{"compound": "LaIr2", "space_group": "Fd-3m", "method": "vdW-DF2", "ΔEf [eV atom⁻¹]": -0.85}
{"compound": "monoclinic sodium antimony disulfide", "space_group": "C2/c, no. 15", "method": "rev-vdW-DF2", "ΔEf [eV atom⁻¹]": -0.74}
{"compound": "monoclinic NaBa₂Cu₃S₅ (sodium barium copper sulfide)", "space_group": "C2/m, no. 12", "method": "DFT-PBE", "ΔEf [eV atom⁻¹]": -1.02}
{"compound": "chalcopyrite copper gallium selenide", "method": "BEEF-vdW", "ΔEf [eV atom⁻¹]": -0.48, "measured": "formation enthalpy = -316.6 kJ/mol"}
{"compound": "CdI2-type MgI2", "space_group": "P-3m1", "method": "DFT (r2SCAN)", "ΔEf [eV atom⁻¹]": -1.24, "measured": "formation enthalpy = -359.8 kJ/mol (298 K)"}
{"compound": "palmierite-type strontium orthophosphate", "method": "vdW-DF3-opt2", "ΔEf [eV atom⁻¹]": -3.10, "measured": "formation enthalpy = -980 kcal/mol (298 K)"}
{"compound": "LuRh₂ Laves phase", "method": "DFT-PBEsol", "ΔEf [eV atom⁻¹]": -0.72}
{"compound": "A15 Cr₃Ga", "method": "DFT (LDA)", "ΔEf [eV atom⁻¹]": -0.09, "measured": "formation enthalpy = -47.2 kJ/mol (powder, 298 K, direct synthesis calorimetry)"}